First-principles data

crystal  symmetry  case  functional  cell volume per atom [A^3/atom]  lab value
rhombohedral PdAu  R-3m  ε_biax = -0.5% in the (0001) plane  PBEsol  15.9  -
InGaAlSb3  Cm  -  PET-OMat-S+D3(BJ) (machine-learned potential)  30.9  -
tetragonal ordered SnZr₀.₅Hf₀.₅O₃  P4/mmm  -  MACE-MPA-0 (machine-learned potential)  14.5  -
trigonal CdZn₅SeTe₅  P3m1  -  PBEsol  27.9  -
cubic BaZrO3  Pm-3m  -2.4% uniaxial strain along [111]  LDA  14.2  unstrained BaZrO3 (Pm-3m): volume 14.73 Å³/atom (diffraction)
orthorhombic ordered Ni₂Ge₀.₅Si₀.₅  Pmmn  under uniaxial strain of +1.6% in the [010] direction  PBE  11.6  -
Ge7Sn  P3m1  -  GFN1-xTB (tight binding)  25.2  -
Sc3C2I  P-3m1  -  PBE  17.2  -